DFT results

Within LDA, the (110) surface of half-Heusler ScNiBi [F-43m] (10.9 Å film) is found to have a calculated band gap E_g of 0.0 eV.
A neutral Rh antisite on the As site (RhAs) in BaFeRhAs2 [I-4m2, #119] (pure-element reservoirs, 25-atom supercell) was studied in r2SCAN+rVV10 (remark: doubtful: the cells may be in different spin or electronic states, so their differences needn't come from the stated change), where its formation enthalpy equals 1.0 eV.
Within EV93, the CsAuTe(001) surface [Pmma, #51] (d_slab = 14.5 Å) is found to have an electron affinity χ of 1.4 eV.
Within HSE, the HfRu2Ge(110) surface [Fm-3m, #225] (d_slab = 6.6 Å) (remark: doubtful) is found to have a density of states N(E) averaged over approximately E_F ± 0.2 eV of 0.467 states/eV per atom.
Fe3Ir [Fm-3m, #225] was studied in PBEsol+DMFT, where its long-time d-shell moment in the paramagnet (maximum over sites) equals 2.436 Bohr magnetons and its max. instantaneous d moment equals 2.708 Bohr magnetons.
The (110) surface of RbAlS2 [Ama2] (13.1 Å film) was studied in r²SCAN, where its avg. NN distance r_NN equals 2.469 Å, its slab thickness between the outermost nuclei equals 12.07 Å and its shortest interatomic distance equals 2.075 Å.
Within SCAN+rVV10, the (010) surface of InGaTe3 [Cc] (19.2 Å film) is found to have an electron affinity χ of 4.3 eV.
beryllia [P63/m, #176] was studied in HSE, where its cell length a equals 6.385 Å, its lattice constant c equals 2.744 Å, its crystal density equals 2.572 g/cm3, its avg. NN distance r_NN equals 1.579 Å and its shortest interatomic distance equals 1.579 Å. As measured, BeO (alpha, hexagonal, P63mc) has a density of 3 g/cm³.
ordered Ta0.25Nb0.75P [Cm, #8] was studied in r²SCAN, where its calculated band gap E_g equals 0.0 eV.
A neutral vacant vanadium site (Va_{V}) (next to 8 V) in V3W [Fm-3m, #225] (simulation box of 32 atoms) was studied in BEEF-vdW, where its density of states N(E) averaged over approximately E_F ± 0.4 eV equals 1.371 states/eV per atom.
Within HSE, the TaAu2Cu(110) surface [P4mm, #99] (d_slab = 8.1 Å) is found to have a density of states N(E) averaged over approximately E_F ± 0.2 eV of 0.549 states/eV per atom.
Within PBEsol0, substitutional Au on the Sc site (Au_{Sc}) in zircon-type scandium vanadate (1 out of 6) is found to have a calculated largest energy gap near the Fermi level of 3.326 eV and a calculated energy separation between the highest filled and lowest empty states of 3.326 eV. In experiments on undoped ScVO4 (I41/amd), the optical gap is 3.49 eV (77 K, lowest band of the luminescence excitation spectrum).